PBE predicts that Tm2Mg3S5 (R-3m) has a cell volume per atom of 18.8 Å³/atom.
r2SCAN predicts that Ir3Zr2GdSb3 (#44) has an enthalpy of formation of -1.01 eV atom⁻¹.
r2SCAN predicts that GdCo2Ni2B4 (P42mc) has a bulk modulus B of 222 GPa.
PBEsol gives Hf2ReMn (Fm-3m) a net magnetic moment μ of 0.00 μ_B/atom.
Experimentally, K3Ta3O12B2 (P-62m) has a band gap of 4.0 eV (tungsten bronze). HSE06 gives K3Ta3O12B2 (#189) a calculated minimum vertical gap between the valence and conduction bands of 4.39 eV.
HSE06 gives Ga2EuH8 (#82) an enthalpy of formation of -0.15 eV atom⁻¹.
Measurements on ZrBaN2 (P4/nmm) find a smallest direct gap of 1.99 eV (298 K, diffuse reflectance). HSE06 gives ZrBaN2 (#129) a calculated minimum vertical gap between the valence and conduction bands of 2.10 eV, a volumetric mass density of 5.89 g/cm^3 and a formation energy ΔEcp relative to the most competing phases of -135 meV/atom.
r2SCAN gives Li2Mn3O(BO3)2 (Cc) a maximum local moment m_max of 3.87 μ_B, a volume magnetization μ0M of 0.00 T and an E(lowest non-FM order) − E(FM) of -152 meV per magnetic atom.
r2SCAN gives NiSb2O6 (P42/mnm) a volumetric mass density of 6.60 g/cm^3, a formation energy ΔEcp relative to the most competing phases of -131 meV/atom and a cohesive energy Ec of 4.50 eV atom⁻¹.
In experiments on FeLiO2 (tetragonal, I41/amd), the ordered moment is 4.5 μB (for Fe, 77 K). r2SCAN gives FeLiO2 (#227) a maximum local moment m_max of 3.88 μ_B, a volume magnetization μ0M of 0.00 T and an E(lowest non-FM order) − E(FM) of -15 meV per magnetic atom.
r2SCAN+rVV10 gives NiBO3 (#51) a cell volume per atom of 8.2 Å³/atom.
r2SCAN predicts that CePd4Al8 (I4/mmm) has a volumetric mass density of 6.11 g/cm^3, a cohesive energy Ec of 4.51 eV atom⁻¹ and a DOS(EF) of 0.40 per eV per atom.
r2SCAN+rVV10 gives NbNaCl6 (#4) a net magnetic moment μ of 0.00 μ_B/atom.
BEEF-vdW gives MnSbO3H (#9) a net magnetic moment μ of 0.00 μ_B/atom.
DD-r2SCANH with spin-orbit coupling gives UPdBa2O6 (#87) a calculated bandgap of 2.69 eV.
r2SCAN+U predicts that BaSrVO4 (P4/nmm) has a maximum local moment m_max of 0.77 μ_B, a volume magnetization μ0M of 0.00 T and an E(lowest non-FM order) − E(FM) of -57 meV per magnetic atom.
PBE predicts that Rh3Th2Si5 (#72) has an enthalpy of formation of -1.00 eV atom⁻¹.
r2SCAN gives Bi3AuAg2Sr3 (#194) an enthalpy of formation of -0.76 eV atom⁻¹.
PBE gives NaZn4Sb3 (P4/mmm) an enthalpy of formation of -0.07 eV atom⁻¹.
r2SCAN gives GaKGe2Se6 (#1) a net magnetic moment μ of 0.00 μ_B/atom.
r2SCAN predicts that Mg2Pa (#166) has a maximum local moment m_max of 0.55 μ_B, a volume magnetization μ0M of 0.15 T and a spin polarization ratio at the Fermi energy (absolute value) of 44 %.
HSEsol gives ordered Ba0.5Sr0.5I2 (#14) a net magnetic moment μ of 0.00 μ_B/atom.
r2SCAN+U predicts that Cs3Co2Fe2O8 (P1) has a volumetric mass density of 4.38 g/cm^3 and a formation energy ΔEcp relative to the most competing phases of 44 meV/atom.
r2SCAN+rVV10 gives elpasolite BiNaCs2Cl6 a volumetric mass density of 3.78 g/cm^3, a formation energy ΔEcp relative to the most competing phases of -12 meV/atom and a cohesive energy Ec of 3.25 eV atom⁻¹.
PBE gives Yb5As2Te (#140) a net magnetic moment μ of 0.00 μ_B/atom.
r2SCAN gives WSr2O4F2 (#2) a cell volume per atom of 15.4 Å³/atom.
PBEsol+DMFT at 600 K with a fixed double counting predicts that ScCrFeSi2 (P42/mmc) has a percentage of magnetic-ion-derived states at the poorer edge of the DMFT gap Eg, reported as 0 if Eg is zero or set by a wide band of 0.0 %.
r2SCAN predicts that Cr3GaC (Pm-3m) has an enthalpy of formation of 0.00 eV atom⁻¹.
r2SCAN+rVV10 predicts that TcKAs (#129) has a cell volume per atom of 23.3 Å³/atom.
r2SCAN gives AlAu (#62) a cell volume per atom of 17.3 Å³/atom.
r2SCAN+rVV10 gives Ag3TeBr (R3) a net magnetic moment μ of 0.00 μ_B/atom.
r2SCANh gives RbLiHfO3 (Cmcm) a net magnetic moment μ of 0.00 μ_B/atom.